Relaxed structures from a DFT study of 3C-SiC (F-43m) with Cd on 1.56% of the Si sites (7.6×10²⁰ cm⁻³); periodic array of neutral dopants, at the undoped r2SCAN lattice

They can include metastable forms, forms that only their symmetry keeps from distorting, and reference structures, such as a clean host or a free molecule. Many lattices were held, and may come from another functional.

A doped cell (64 C, 1 Cd and 63 Si atoms, net moment 2 μB), relaxed in r2SCAN on the undoped crystal's lattice:
128
Lattice="0 8.7134 8.7134 8.7134 0 8.7134 8.7134 8.7134 0" pbc="T T T"
Cd 0 0 0
Si 2.201 2.201 0.002
Si 6.512 6.512 0.002
C 3.287 3.287 1.093
C 5.427 5.427 1.093
C 1.244 1.244 1.244
C 7.469 7.469 1.244
Si 2.201 0.002 2.201
Si 0.002 2.201 2.201
Si 4.36 2.18 2.18
Si 2.18 4.36 2.18
Si 6.533 4.354 2.18
Si 4.354 6.533 2.18
Si 8.711 6.512 2.201
Si 6.512 8.711 2.201
C 3.287 1.093 3.287
C 1.093 3.287 3.287
C 5.445 3.268 3.268
C 3.268 5.445 3.268
C 7.621 5.427 3.287
C 5.427 7.621 3.287
C 9.803 7.623 3.269
C 7.623 9.803 3.269
Si 2.18 2.18 4.36
Si 6.533 2.18 4.354
Si 4.357 4.357 4.357
Si 2.18 6.533 4.354
Si 6.533 6.533 4.36
Si 10.892 6.534 4.358
Si 8.713 8.713 4.356
Si 6.534 10.892 4.358
C 5.427 1.093 5.427
C 3.268 3.268 5.445
C 7.621 3.287 5.427
C 1.093 5.427 5.427
C 5.445 5.445 5.445
C 9.804 5.446 5.446
C 3.287 7.621 5.427
C 7.624 7.624 5.445
C 11.981 7.622 5.446
C 5.446 9.804 5.446
C 9.803 9.803 5.445
C 7.622 11.981 5.446
Si 6.512 0.002 6.512
Si 4.354 2.18 6.533
Si 8.711 2.201 6.512
Si 2.18 4.354 6.533
Si 6.533 4.36 6.533
Si 10.892 4.358 6.534
Si 0.002 6.512 6.512
Si 4.36 6.533 6.533
Si 8.713 6.534 6.534
Si 13.069 6.534 6.534
Si 2.201 8.711 6.512
Si 6.534 8.713 6.534
Si 10.892 8.713 6.534
Si 4.358 10.892 6.534
Si 8.713 10.892 6.534
Si 6.534 13.069 6.534
C 7.469 1.244 7.469
C 1.244 7.469 7.469
C 5.427 3.287 7.621
C 9.803 3.269 7.623
C 3.287 5.427 7.621
C 7.624 5.445 7.624
C 11.981 5.446 7.622
C 5.445 7.624 7.624
C 9.803 7.624 7.624
C 14.158 7.623 7.623
C 3.269 9.803 7.623
C 7.624 9.803 7.624
C 11.981 9.803 7.624
C 5.446 11.981 7.622
C 9.803 11.981 7.624
C 7.623 14.158 7.623
Si 6.512 2.201 8.711
Si 8.713 4.356 8.713
Si 2.201 6.512 8.711
Si 6.534 6.534 8.713
Si 10.892 6.534 8.713
Si 4.356 8.713 8.713
Si 8.713 8.713 8.713
Si 13.071 8.713 8.713
Si 6.534 10.892 8.713
Si 10.892 10.892 8.713
Si 8.713 13.071 8.713
Si 13.07 13.07 8.718
C 7.623 3.269 9.803
C 5.446 5.446 9.804
C 9.803 5.445 9.803
C 3.269 7.623 9.803
C 7.624 7.624 9.803
C 11.981 7.624 9.803
C 5.445 9.803 9.803
C 9.803 9.803 9.803
C 14.158 9.803 9.803
C 7.624 11.981 9.803
C 11.981 11.981 9.804
C 9.803 14.158 9.803
Si 6.534 4.358 10.892
Si 4.358 6.534 10.892
Si 8.713 6.534 10.892
Si 6.534 8.713 10.892
Si 10.892 8.713 10.892
Si 8.713 10.892 10.892
Si 13.069 10.892 10.892
Si 10.892 13.069 10.892
C 7.622 5.446 11.981
C 5.446 7.622 11.981
C 9.803 7.624 11.981
C 7.624 9.803 11.981
C 11.981 9.804 11.981
C 9.804 11.981 11.981
C 14.159 11.981 11.981
C 11.981 14.159 11.981
Si 6.534 6.534 13.069
Si 8.713 8.713 13.071
Si 13.07 8.718 13.07
Si 10.892 10.892 13.069
Si 8.718 13.07 13.07
Si 13.07 13.07 13.07
Si 17.422 13.07 13.07
Si 13.07 17.422 13.07
C 7.623 7.623 14.158
C 9.803 9.803 14.158
C 11.981 11.981 14.159
C 14.159 14.159 14.159
Si 13.07 13.07 17.422
